| Compound | Symmetry | Case | Method | Remark | Result | experimental value |
|---|---|---|---|---|---|---|
| tetragonal InGaAl2P4 | I-42m | neutral gallium on the aluminum site (Ga_Al), 40-atom host supercell | PBEsol | - | calculated max. energy gap near EF 1.535 eV; calculated occupied-unoccupied gap 1.535 eV | - |
| rhombohedral Al8PAs3Sb4 | R3m | - | B3PW91 | - | calculated max. energy gap near EF 1.523 eV; calculated occupied-unoccupied gap 1.523 eV | - |
| ReSTe | F-43m | - | B1WC | - | calculated max. energy gap near EF 0.820 eV; calculated occupied-unoccupied gap 0.820 eV | - |
| trigonal ordered Hg0.25Zn0.75Se | P3m1 | neutral vacant selenium site (Va_Se) (site 3 of 4), 32-atom host supercell | HSE06 | - | calculated max. energy gap near EF 1.491 eV; calculated occupied-unoccupied gap 1.491 eV | - |
| monoclinic RbLiZnO2 | C2/m | zinc-site indium (In_Zn), 1 in every 6 substituted | r²SCAN+D4 | - | calculated max. energy gap near EF 2.060 eV; calculated occupied-unoccupied gap 0.000 eV | - |
| ZnTe | P-3m1 | neutral Te vacancy, 36-atom cell | PBEsol+D3(BJ) | - | calculated max. energy gap near EF 1.250 eV; calculated occupied-unoccupied gap 1.250 eV | undoped ZnTe (F-43m): band gap = 2.26 eV |
| M-type LuTaO4 | C2/c | Re substituting for Lu, 25% Re | B1WC | - | calculated max. energy gap near EF 2.351 eV; calculated occupied-unoccupied gap 1.472 eV; net spin magnetisation per cell 2 Bohr magnetons; maximum atom-resolved spin moment 1.746 Bohr magnetons | - |
| K2ZnGe2O6 | C2221 | - | HSE06 | - | calculated max. energy gap near EF 4.764 eV; calculated occupied-unoccupied gap 4.764 eV | - |
| BaGa2O4 | Ama2 | Ge substituting for Ga, 1 in 12 | HSE06 | - | calculated max. energy gap near EF 4.475 eV; calculated occupied-unoccupied gap 0.000 eV | - |
| hexagonal Rb6HgS4 | P63mc | sulfur-site nitrogen (N_S) (8-fold site), 1 in every 16 substituted | DD-RSH-CAM | - | calculated max. energy gap near EF 3.031 eV; calculated occupied-unoccupied gap 3.031 eV; net spin magnetisation per cell 1 Bohr magnetons; maximum atom-resolved spin moment 0.678 Bohr magnetons | - |
| monoclinic Ga8PAs4Sb3 | Cm | - | r²SCAN+D3(BJ) | - | calculated max. energy gap near EF 0.400 eV; calculated occupied-unoccupied gap 0.400 eV | - |
| tetragonal Rb2MgCdF6 | P4/mmm | - | HSE06 | - | calculated max. energy gap near EF 6.682 eV; calculated occupied-unoccupied gap 6.682 eV | - |
| rhombohedral InGa3Se3S | R3m | neutral gallium on the selenium site (Ga_Se) (site 1 of 3), 32-atom host supercell | TPSSh | - | calculated max. energy gap near EF 0.204 eV; calculated occupied-unoccupied gap 0.000 eV | - |
| zinc aluminate spinel | Fd-3m | zinc-site vanadium, 1 in every 8 substituted | r²SCAN+D3(BJ)-ATM | - | calculated max. energy gap near EF 3.301 eV | - |
| zinc-blende indium nitride | - | indium-site gallium (Ga_In), 1 in every 16 substituted | HSE06 | - | calculated max. energy gap near EF 0.591 eV; calculated occupied-unoccupied gap 0.591 eV | undoped InN (zincblende, F-43m): band gap = 0.61 eV (direct) |
| rhombohedral LuBiO3 | R3c | - | SCAN0 | - | calculated max. energy gap near EF 5.303 eV; calculated occupied-unoccupied gap 5.303 eV | - |
| Cd5SeTe4 | Cm | S substituting for Te (site 2 of 2), 1 in 12 | HSE06 | - | calculated max. energy gap near EF 1.389 eV; calculated occupied-unoccupied gap 1.389 eV | undoped Cd5SeTe4 (alloy, F-43m): band gap = 1.43 eV (photoluminescence) |
| Ca4IrO6 | R-3c | Ge substituting for O, 1 in 24 | HSE06 | - | calculated max. energy gap near EF 1.604 eV; calculated occupied-unoccupied gap 0.907 eV; net spin magnetisation per cell 2 Bohr magnetons; maximum atom-resolved spin moment 0.548 Bohr magnetons | - |
| Mg2Y3CrS8 | R-3m | P substituting for S (next to 1 Mg and 3 Y), 1 in 16 | HSEsol | doubtful: the moment doesn't fit the electron count, so bands are partly filled on this k-mesh | calculated max. energy gap near EF 1.112 eV; calculated occupied-unoccupied gap 0.000 eV; net spin magnetisation per cell 6 Bohr magnetons; maximum atom-resolved spin moment 3.070 Bohr magnetons | - |
| tetragonal Sr2PtH4 | I4/mmm | - | HSE06 | - | calculated max. energy gap near EF 1.383 eV; calculated occupied-unoccupied gap 1.383 eV | - |
| trigonal MgCd3S3Se | P3m1 | neutral vacant cadmium site (Va_Cd) (site 3 of 3), 32-atom host supercell | HSE06 | doubtful: the moment doesn't fit the electron count, so bands are partly filled on this k-mesh | calculated max. energy gap near EF 1.653 eV; calculated occupied-unoccupied gap 0.000 eV; net spin magnetisation per cell 1 Bohr magnetons; maximum atom-resolved spin moment 0.217 Bohr magnetons | - |
| trigonal YScAlN3 | P3m1 | aluminum-site zinc (Zn_Al) (site 1 of 2), 1 in every 8 substituted | B1WC | doubtful: the k-mesh, or the interpolation on it, may be too coarse | calculated max. energy gap near EF 0.563 eV; net spin magnetisation per cell 0.500 Bohr magnetons; maximum atom-resolved spin moment 0.037 Bohr magnetons | - |
| wurtz-stannite Cu2CdSiS4 | - | sulfur-site germanium (Ge_S) (site 3 of 3), 12.5% Ge doping | DD-RSH-CAM | doubtful | calculated max. energy gap near EF 1.045 eV; calculated occupied-unoccupied gap 1.045 eV | undoped Cu2CdSiS4 (Pmn21): optical gap = 2.52 eV (at an unstated temperature, by diffuse reflectance spectroscopy) |
| tetragonal AgZn2AlS4 | I-42m | zinc-site cadmium (Cd_Zn), 1 in every 8 substituted | HSE06 | - | calculated max. energy gap near EF 2.991 eV; calculated occupied-unoccupied gap 2.991 eV | - |